Calculated properties

HSE06 run on TiCoNi2Al2 [Cmmm, #65], (010) surface, 12.4 Å slab (remark: doubtful: it includes the strain energy of another functional's geometry) finished: specific surface energy = 1.44 J/m2
r2SCAN run on Ni6GaAl5 [Cmmm, #65], neutral antisite gallium on the nickel sublattice (Ga_Ni) (next to 6 Al and 2 Ga), 36-site supercell finished: average outward relaxation of the first-neighbor shell around the defect = 0.104 angstrom, maximum change in position of a host atom = 0.123 angstrom
HSE06 run on Ti3ZnN [P6_3/mmc, #194], (10-10) surface, 4.9 Å slab finished: WF = 4.28 eV
PBEsol run on C49 ZrSi2, substitutional iron on the silicon site (Fe_Si) (next to 2 Si and 6 Zr), on 1 of 36 sublattice sites finished: DOS within ~0.4 eV of E_F = 0.263 states/eV per atom, spin polarization near the Fermi level = -7.01 %, M_tot per cell = 2.905 Bohr magnetons, largest atomic spin magnetic moment = 2.388 Bohr magnetons
MS2 run on Mo3Rh [Pm-3n, #223] finished: DOS within ~0.4 eV of E_F = 1.167 states/eV per atom
r2SCAN run on Ni7Sn8 [P2/m], neutral Sn interstitial, 30-atom cell finished: DOS within ~0.4 eV of E_F = 0.355 states/eV per atom
PET-OMAD-S (machine-learned potential) run on Sc2Te3 [Fddd, #70] finished: formation energy from the elements = -1.24 eV atom⁻¹
optB88-vdW run on L12 Pt3In [Pm-3m, #221], substitutional yttrium on the indium site (Y_In), on 1 of 8 sublattice sites finished: DOS within ~0.4 eV of E_F = 0.696 states/eV per atom
optB88-vdW run on CdZnSeTe [Cc], (010) surface, 4.3 Å film finished: ionisation energy = 5.80 eV
MEAM (force field) run on CrCo5 [C2/m, #12], (100) surface, 11.0 Å slab finished: specific surface energy = 2.01 J/m2
r2SCAN run on Ga4BP5 [I-4m2, #119], substitutional antimony on the phosphorus site (Sb_P) (site 2 of 3), on 1 of 25 sublattice sites finished: cell length a = 3.725 angstrom, unit-cell parameter c = 26.90 angstrom, average distance from the impurity site to the 4 nearest atoms = 2.449 angstrom, relative variation of the volume per atom = 1.478 %
r2SCAN+SOC run on Ag5Cu3 [I4mm, #107] (remark: doubtful: it includes the strain energy of another functional's geometry) finished: formation energy from the elements = 0.09 eV atom⁻¹
PET-OMAD-S (machine-learned potential) run on BaMgBiH [P3m1, #156] finished: lowest Γ-point phonon frequency excluding acoustic modes (imaginary reported as negative) = 70.42 cm-1
HSE06 run on TiMoSiC3 [P3m1] finished: DOS within ~0.4 eV of E_F = 0.113 states/eV per atom
HSE06 run on Rb2CdCl2Br2 [I4/mmm], (001) surface, 8.4 Å film finished: ionisation energy = 6.62 eV
r2SCAN run on CaPt2In [P6_3/mmc, #194], (10-10) surface, 7.9 Å slab (remark: doubtful) finished: DOS within ~0.2 eV of E_F = 0.416 states/eV per atom
HISS+SOC run on TiIrZn2 [F-43m, #216], (110) surface, 6.5 Å slab (remark: doubtful: the cell's symmetry or starting geometry may have kept it from a lower structure) finished: DOS within ~0.2 eV of E_F = 0.567 states/eV per atom
TM run on InAl5N5As [P3m1], neutral N vacancy (site 2 of 5), 36-atom cell finished: DOS within ~0.4 eV of E_F = 0.207 states/eV per atom
DD-PBE0 run on Ba5Ta4O15 [P-3m1] finished: theoretical band gap = 4.83 eV; vs experimental value: optical gap = 3.97 eV (hexagonal layered perovskite, powder, 298 K, UV-vis diffuse reflectance)
r2SCAN run on FeAlF6 [R-3, #148], neutral antisite iron on the aluminum sublattice (Fe_Al), 32-atom supercell, elemental reference states finished: defect formation enthalpy ΔH_f = 5.34 eV
PBEsol run on Sr2CaMoN4 [Pmn21], neutral Ca vacancy, 32-atom cell, from the pure elements finished: defect formation enthalpy ΔH_f = 5.81 eV
PBEsol run on In5Al2As7 [I-4m2, #119], substitutional titanium on the indium site (Ti_In) (site 3 of 3), on 1 of 10 sublattice sites (remark: doubtful: the moment doesn't fit the electron count, so bands are partly filled on this k-mesh) finished: M_tot per cell = 0.560 Bohr magnetons, largest atomic spin magnetic moment = 0.472 Bohr magnetons
PBEsol run on Li5ReN4 [Pmmn, #59], (010) surface, 10.0 Å slab finished: ionisation energy = 4.09 eV
HISS run on alpha-cristobalite GeO2, (101) surface, 8.2 Å slab finished: theoretical E_g (direct) = 6.328 eV; vs experimental value: bulk GeO2 (rutile, P42/mnm): band gap = 4.68 eV (10 K, optical absorption)
vdW-DF3-opt2 run on Re2SSe2Te [P-1], sheet, 2 layers finished: EA = 4.20 eV
HSE06 run on SrMgPdSi2 [I-4m2, #119], (100) surface, 4.2 Å slab (remark: doubtful) finished: DOS within ~0.2 eV of E_F = 0.459 states/eV per atom
MS1 run on BaPtAs2O8 [C2/m, #12], neutral argon interstitial (Ar_i), 36-atom supercell, elemental reference states (remark: doubtful: it includes the strain energy of another functional's geometry) finished: defect formation enthalpy ΔH_f = 2.13 eV
r2SCAN+SOC run on CaZnGe [P-62m, #189], (10-10) surface, 17.9 Å slab finished: WF = 2.77 eV
HSE06 run on NbNiB2 [Pnma], (001) surface, 8.1 Å film finished: theoretical band gap = 0.00 eV
r2SCAN+D3(BJ)-ATM+SOC run on GaAl2PSb2 [Imm2, #44] finished: atomic volume = 25.7 A^3/atom
PBEsol run on Hf5Ir3 [P6_3/mcm, #193], substitutional titanium on the hafnium site (Ti_Hf) (8-fold site), on 1 of 20 sublattice sites finished: DOS within ~0.4 eV of E_F = 0.859 states/eV per atom
r2SCAN+D3(BJ)-ATM run on Ta4Nb3N7 [P-6m2, #187], substitutional carbon on the nitrogen site (C_N) (site 4 of 4), 3.57% C doping (remark: doubtful) finished: M_tot per cell = 0.001 Bohr magnetons, largest atomic spin magnetic moment = 0.000 Bohr magnetons